r2SCAN predicts that CsAsBr4 (Cmmm) has a calculated direct band gap of 1.909 eV.

r2SCAN+D4 gives Ga2SeS (P63mc) a mh* (harmonic average over directions) of 0.414 m_e.

PBEsol gives As1 Zr1 (#225) a formation energy of -1.1 eV per atom.

PBE+D3(BJ) gives Se1 Te1 W1 (#186) (+1% uniaxial strain along [11-20]) (remark: without LO-TO splitting) a maximum zone-center phonon frequency (no LO-TO splitting) of 279 cm⁻¹.

PBE+U gives Cd2 Ge1 Mn1 O5 (#129) a formation energy of -1.8 eV per atom.

PBEsol predicts that Hf2 Nb1 O8 W1 (#6) (on the lattice of NbWTi2O8) has a calculated VBM–CBM gap of 0.0 eV.

PBEsol predicts that O4 Ta1 Y1 (#4) (-1% biaxial strain in the (001) plane) has a lattice constant a of 5.083 angstrom, a unit cell dimension b of 5.128 angstrom, a unit-cell parameter c of 5.383 angstrom, a mass density of 7.963 g/cc, a mean nearest-neighbour distance of 2.032 angstrom and a shortest Ta nearest-neighbour distance of 1.959 angstrom. Measurements on unstrained O4 Ta1 Y1 (phase not stated) find a density of 7.5 g/cm³ (Nb-activated phosphor).

r2SCAN predicts that a sheet of BiSbI6 (+2% uniaxial strain along a shortest lattice vector) has a CBM depth below vacuum of 4.0 eV.

PBE0@PBE gives ordered Ga1.5Al0.5O3 (#8) a calculated direct band gap of 5.253 eV. Measurements on Ga1.5Al0.5O3 (alloy, monoclinic beta, C2/m) find a band gap of 5.15 eV (film, XPS energy loss onset).

PBEsol predicts that Co9 Nb1 Ti2 (#65) (+2.4% uniaxial strain along [100]) has a calculated VBM–CBM gap of 0.0 eV.

SevenNet-0+D3(BJ) (machine-learned potential) predicts that C1 Ge3 O8 (#5) (remark: without LO-TO splitting) has a maximum zone-center phonon frequency (no LO-TO splitting) of 1032 cm⁻¹.

PBEsol predicts that Ga1 Sb1 Ti1 (#43) (+1.5% shear strain between [001] and [010]) has a D(E) averaged from about 0.2 eV below to about 0.2 eV above EF of 0.388 states/eV per atom, a strain-induced change in total energy of 0.650 meV per atom and a shear stress σs of 0.768 GPa.

GW (G0W0 from PBE) predicts that cubic perovskite PbSnO3 (#221) has a calculated VBM–CBM gap of 2.7 eV. In the lab, PbSnO3 (Fd-3m) shows a band gap of 2.8 eV (powder, UV-vis diffuse reflectance).

PBE predicts that Al1 Ga5 P6 (#156) (+0.5% uniaxial strain along [1-100]) has an average transverse strain of -0.108 %.

PBEsol gives Al1 Co1 (#221) (on the lattice of TiCo) a mean nearest-neighbour distance of 2.543 angstrom and an avg. NN distance at the Al site (8 neighbors) of 2.543 angstrom.

r2SCAN gives N2 Zr3 (#167) a D(E) averaged from about 0.2 eV below to about 0.2 eV above EF of 0.391 states/eV per atom.